First-principles data

| compound | space group | system | experiment | theory | remark | result |
|---|---|---|---|---|---|---|
| Sn3S2Se4 | P3m1 | +0.5% uniaxial strain along [0001] | - | rVV10 | - | energy relative to the unstrained cell 0.054 meV/atom; uniaxial stress, positive in tension 0.134 GPa |
| Sc3Sn | #194 | - | - | DFT-LDA | - | density of states within about 0.2 eV of the Fermi level 1.867 states/eV per atom |
| Sr2PdCu | #160 | -3% biaxial strain in the (11-20) plane | - | r²SCAN | - | strain normal to the (11-20) plane 1.961 % |
| CuCoPd2As2 | #115 | - | - | r²SCAN+rVV10 | - | volume 14.2 Å³/atom |
| TiPd2 | I4/mmm | - | - | MACE-MPA-0 (machine-learned potential) | - | volume 15.7 Å³/atom |
| LiInO2 (lithium indate) | #141 | - | optical gap 4.0 eV (from a Tauc plot, at an unstated temperature, by diffuse reflectance, on a powder) | evGW0@r²SCAN | - | computed band gap 3.67 eV |
| PCl3 (phosphorus(III) chloride) | #2 | - | - | r²SCAN+D3(BJ) | - | volume 27.8 Å³/atom |
| Hf2Ti2SSe7 | P3m1 | - | - | rVV10 | - | elastic constant C33 41.32 GPa; elastic constant C44 11.90 GPa; Poisson's ratio (Hill average) 0.241 |
| PbCdTe2 | #26 | - | - | GGA-PBEsol | - | hole mass (harmonic mean over directions) 0.434 m_e |
| NiCuAg3 | #8 | at 16 GPa | - | HSE | without LO-TO splitting | highest zone-center phonon frequency 235 cm-1 |
| AlBN2 | #115 | at 2.5 GPa | - | DFT-LDA | - | computed smallest direct gap 3.022 eV |
| BeCu2Br2Cl2 | #42 | - | - | r²SCAN | - | static dielectric constant 5.7 |
| half-Heusler HfRhAs | - | - | - | PET-OMAD-S (machine-learned potential) | - | volume 18.1 Å³/atom |
| Ta4W3Al | #47 | - | - | r²SCAN+SOC | - | density of states within about 0.2 eV of the Fermi level 0.524 states/eV per atom |
| Al2PNbO8 | #65 | - | - | GGA-PBEsol | without LO-TO splitting | highest zone-center phonon frequency 896 cm-1 |
| Sr4Pt | #10 | - | - | HSE | - | computed band gap 0.00 eV |
| Ag2HgSe4 | #88 | - | - | optB88-vdW | - | computed band gap 0.00 eV |
| Cu2Sc2SO3 | #8 | - | - | evGW0@PBEsol | - | computed smallest direct gap 2.866 eV |
| Zr2TiSiO8 | #44 | - | - | GGA-PBEsol | doubtful | mean electron effective mass 1.56 m_e |
| CuCl3 | #12 | - | - | rVV10 | - | largest spin moment on one atom 0.685 μB |
| InGaAl4N6 | #8 | - | - | PET-OMat-S (machine-learned potential) | without LO-TO splitting | highest zone-center phonon frequency 754 cm-1 |
| Mo3Te5Se | R3 | - | - | rVV10 | - | computed band gap 0.24 eV |
| NaMgAuF6 | #149 | - | - | SCAN | doubtful: the cells may be in different spin or electronic states, so their differences needn't come from the stated change | computed band gap 0.00 eV |
| YAu2Cd | #225 | - | - | GGA-PBEsol | - | density of states within about 0.2 eV of the Fermi level 0.515 states/eV per atom; mean Fermi velocity 7.413 10⁵ m/s |